compound & space group & system & theory & calculated bandgap energy [eV] & measured \\
\hline
ZrAu3 & Pmmn & - & r2SCAN+SOC & 0.00 & - \\
Mo3Se4Te2 & P3m1 & at 3 GPa & MS1 & 0.51 & - \\
PbHg4S3Se2 & C2/m & - & N12 & 0.00 & - \\
Ag2SnSe3 & Cmc2_1 & - & TASK & 0.42 & Ag2SnSe3 (phase not stated): band gap = 0.81 eV (293 K, photoelectric gap, photoconductivity) \\
CaCu2O3 & Pmmn & +3% uniaxial strain along [100], other dimensions held & HISS & 0.00 & - \\
HfMn2As2 & I4/mmm & +1% biaxial strain in the (110) plane & GGA-PBEsol & 0.00 & - \\
Mn5B2 & C2/c & +3% uniaxial strain along [010], other dimensions held & PBEsol+DMFT & 0.00 & - \\
C7H3F2As & P2_1/m & at 2 GPa & HSE06+D3 & 2.76 & - \\
KNaAl2Ge2 & P4mm & at 8 GPa & optB86b-vdW & 0.00 & - \\
SrBi2O4 & C2/m & -2% biaxial strain in the (100) plane & rMS-RPBEl & 2.99 & - \\
Al2Se3 & Pna2_1 & +1.6% uniaxial strain along [100] & GGA-PBEsol & 0.92 & unstrained Al2Se3 (α): band gap = 3.1 eV \\
TaRh & Pmma & - & HSEsol & 0.00 & TaRh (phase not stated): band gap = 0 eV (a metal, no gap) \\
alpha-cristobalite GeO2 & P41212 & - & HSE & 5.50 & GeO2 (rutile, P42/mnm): band gap = 4.68 eV \\
Ag2TiS3 & Cc & - & GGA-PBEsol & 0.90 & - \\
orthorhombic FeB4 & - & +3% uniaxial strain along [010] & HSE & 0.00 & unstrained FeB4 (Pnnm): band gap = 0 eV (a metal, no gap) \\
Hg3SnSeTe3 & R3m & - & optB88-vdW & 0.00 & - \\